We ran PBEsol on N substituting for C in Si2CGe (Pmm2) (1 in 8) and found that its substitution energy is -0.95 eV.
We ran PBE+D3(BJ) on a sheet of TiSnS4 (P2/m) (3 layers) (remark: doubtful) and found that its density of states within about 0.2 eV of the Fermi level is 0.154 states/eV per atom.
We ran revPBE on ordered Zr0.5Ti0.5N(100) (Pmmn, no. 59) (6.2 Å thick) (remark: doubtful: it includes the strain energy of another functional's geometry) and found that its surface energy is 2.34 J/m2.
We ran r2SCAN on magnesium incorporated on the zinc sublattice (Mg_Zn) in ordered Cd0.75Zn0.25S0.5Se0.5 (P3m1, no. 156) (1 in every 4 substituted) and found that its lattice constant a is 4.165 Å, its lattice constant c is 13.75 Å, its mean distance from the doped site to its 4 nearest neighbours is 2.550 Å and its change in volume per atom is 0.793 %.
When α-Ga2O3(0001) (9.0 Å thick) is calculated with PBEsol, the mean distance to the nearest neighbour is 1.877 Å, the distance between the film's outermost nuclei is 6.844 Å and the shortest distance between two atoms is 1.779 Å.
We ran MACE-MPA-0 (machine-learned potential) on neutral sodium on the lanthanum site (Na_La) in Zr2LaNaO6 (Imm2, no. 44) (40-atom cell, μi = μi(pure element)) and found that its defect formation energy is 6.19 eV.
When lanthanum incorporated on the yttrium sublattice (La_Y) in hexagonal Y2O3 (P-3m1, no. 164) (1 in every 18 substituted) is calculated with PET-OMAD-S+D3(BJ) (machine-learned potential), the substitution energy is 2.72 eV.
When the (11-20) surface of InGaN2 (P3m1) (8.4 Å film) is calculated with HSE06@PBE, the calculated band gap is 1.68 eV. As measured, In0.5Ga0.5N (alloy, wurtzite, P63mc) has a band gap of 1.75 eV (film, 295 K, optical absorption).